DFT results

- NaB2CN (space group Pmmn): r²SCAN cell volume per atom 10.8 Å³/atom
- RbSbO2F2 (space group P4/mbm): HSE06 cell volume per atom 15.5 Å³/atom
- PbCrO3 (lead chromium oxide) (space group R3c): r2SCAN+U+rVV10 cell volume per atom 11.4 Å³/atom
- WReSiN3 (space group P-3m1): r²SCAN cell volume per atom 10.7 Å³/atom
- GdTh2Si6 (gadolinium thorium silicide) (space group P6/mmm): r²SCAN cell volume per atom 20.1 Å³/atom
- Mn2Au intermetallic (space group I4/mmm): PBE cell volume per atom 15.1 Å³/atom [experimental value: volume 15.76 Å³/atom (diffraction)]
- Ni8H (nickel hydride) (space group P-3m1): r²SCAN cell volume per atom 9.6 Å³/atom
- mercury(II) fluoride (space group Pnma): r2SCAN+rVV10 cell volume per atom 12.7 Å³/atom [experimental value: HgF2 (Fm-3m): volume 14.17 Å³/atom (diffraction)]